Simulation summary

Experiment gives YFe3 (R-3m) an ordered moment of 1.77 μB (polycrystal, for Fe, 2 K, mean over Fe sites). We ran DFT-PBEsol on YFe3 in R-3m and found that its spin contribution to the Y magnetic moment is 0.23 Bohr magnetons and its spin contribution to the Fe magnetic moment is 1.96 Bohr magnetons.

When Mn2ZnAs2 in P-3m1 is calculated with DFT-HSE06, the formation energy per atom is -0.36 eV/atom.

We ran PBE0 on WAl4 in Cm and found that its formation energy per atom is -0.21 eV/atom.

We ran DFT-PBE on Ni31 Si12 in P321 and found that its magnetic moment per atom is 0.00 μB per atom.

When As1 Cs3 Nb2 Se11 in Cc is calculated with HSE06+D3, the length of lattice vector a is 14.965 angstrom, the cell length b is 13.462 angstrom, the lattice parameter c is 10.017 angstrom and the beta is 98.53 degrees.

When HoFeO3 (Pnma) is measured, the volume is 11.22 Å³/atom (diffraction). When orthorhombic HoFeO3 is calculated with DFT-PBE, the cell volume per atom is 11.3 Å³ per atom.

When F4 Sn1 (I4/mmm) is measured, the volume is 13.01 Å³/atom (diffraction). We ran DFT-PBE on F4 Sn1 in I4/mmm and found that its cell volume per atom is 15.3 Å³ per atom.

When lillianite (Pb3Bi2S6) is calculated with revTPSS, the B0 is 52 GPa.

Experimentally, ZrW2O8 (P213) has a = 9.149 Å (298 K, powder X-ray diffraction). We ran PBE+U on cubic ZrW2O8 in P2_13 and found that its length of lattice vector a is 9.290 angstrom.

In experiments on K2Se (Fm-3m), the formation enthalpy is -395 kJ/mol (298 K). We ran revTPSS on antifluorite K2Se in Fm-3m and found that its formation energy per atom is -1.16 eV/atom.

When K4 Nb6 O17 in Pna2_1 is calculated with optB86b-vdW, the formation energy per atom is -2.74 eV/atom.

When C2 Ce1 Ni1 in Amm2 is calculated with DFT (LDA), the formation energy per atom is -0.25 eV/atom.

In the lab, Er2CdS4 (Fd-3m) shows a volume of 24.42 Å³/atom (diffraction). We ran r²SCAN+D3 on spinel Er2CdS4 and found that its cell volume per atom is 24.4 Å³ per atom.

When CaGeO3 (Pnma) is measured, the volume is 10.32 Å³/atom (diffraction). We ran BLYP on orthorhombic CaGeO3 perovskite and found that its cell volume per atom is 11.1 Å³ per atom.

When Ho (P63/mmc) is measured, the saturation moment per atom is 10.34 μB (hcp, 0 K). When hcp Ho in P6_3/mmc is calculated with OFR2 (remark: 4f moments left out), the magnetic moment per atom is 0.00 μB per atom.

When Ba1 In2 La2 Se7 in Pbam (r2SCAN+rVV10 optimized structure) is calculated with TASK, the calculated VBM–CBM gap is 1.78 eV.

In the lab, Si2ON2 (Cmc21) shows a = 8.891, b = 5.478, c = 4.83 Å (diffraction, on the paper's own axes). When sinoite (Si2ON2) is calculated with DFT-r2SCAN, the length of lattice vector a is 8.882 angstrom, the cell length b is 5.499 angstrom and the lattice parameter c is 4.854 angstrom.

We ran revPBE on Ca1 O5 Si1 Sn1 in C2/c and found that its isotropic shear modulus is 53.0 GPa, its tensile modulus (isotropic) is 135 GPa, its effective isotropic Poisson ratio is 0.278, its elastic stiffness c11 is 136 GPa, its elastic stiffness c12 is 62.5 GPa and its elastic stiffness c13 is 51.4 GPa.

We ran optB88-vdW on Cr1 Si1 in P2_13 and found that its spin contribution to the Cr magnetic moment is 0.25 Bohr magnetons.

Measurements on MgTe (P63mc) find a band gap of 3.49 eV (β, wurtzite, direct). When wurtzite MgTe in P6_3mc (r2SCAN+rVV10 optimized structure) is calculated with G0W0 from r²SCAN, the calculated VBM–CBM gap is 4.14 eV.

In experiments on EuTe (Fm-3m), the highest zone-centre phonon is 110 cm⁻¹ (at 5 K, by far-infrared transmission, on a film). When rock-salt EuTe in Fm-3m is calculated with rVV10 (remark: without LO-TO splitting), the highest-frequency Γ mode without LO–TO splitting is 114 cm⁻¹.

Experimentally, AgGaS2 (I-42d) has an electronic permittivity of 5.7 (optical reflectivity). When chalcopyrite AgGaS2 in I-42d is calculated with r²SCAN0, the high-frequency relative permittivity is 5.34.

We ran DFT-HSE06 on P2 S6 Sn1 in R3 and found that its formation energy per atom is -0.33 eV/atom.

As measured, Na3AlF6 (P21/c) has a formation enthalpy of -3.404 eV/atom (cryolite, 298 K). We ran PET-OMat (a learned potential that was trained on PBE), at its own relaxed structure and not DFT's on cryolite (Na3AlF6) and found that its formation energy per atom is -3.13 eV/atom.